Simulation summary

VTe2 in R3m | rev-vdW-DF2 | V/N: 24.9 Å³/atom [experiment: VTe2 (C2/m): volume = 24.47 Å³/atom (diffraction)]
Mo3Ag(010) surface in Cmmm, 4.3 Å film | r2SCAN+rVV10 | density of states within about 0.2 eV of the Fermi energy: 0.795 states/eV per atom
Na2TiGeO5 in P4/nmm, neutral H interstitial, 36-atom cell | r2SCAN+D3(BJ) | computed max. energy gap near EF: 3.849 eV | computed ε(lowest unoccupied) − ε(highest occupied): 0.043 eV
PuPd2Si2(100) surface in I4/mmm, 4.0 Å film | PBEsol (remark: not the ground state) | density of states within about 0.2 eV of the Fermi energy: 1.970 states/eV per atom | spin polarisation near the Fermi level: 63.97 % | maximum spin magnetic moment on a single atom: 5.239 μ_B
Ba2Pt3ZnSi4 in C222, La substituting for Ba, 1 in 6 | BEEF-vdW | density of states within about 0.4 eV of the Fermi energy: 0.455 states/eV per atom
Ga2TeS in C2/m | PBEsol+D3(BJ) (remark: doubtful: it includes the strain energy of another functional's geometry) | E_f: -0.44 eV per atom
HT-TiPtGe(001) surface in Pnma, 7.5 Å film | HSE06 | work function φ: 4.47 eV
FeCoNi4S8 in I-4m2, N-on-S substitution (next to 1 Co and 3 Ni), 1 in 16 | v2-sregTM | density of states within about 0.4 eV of the Fermi energy: 0.533 states/eV per atom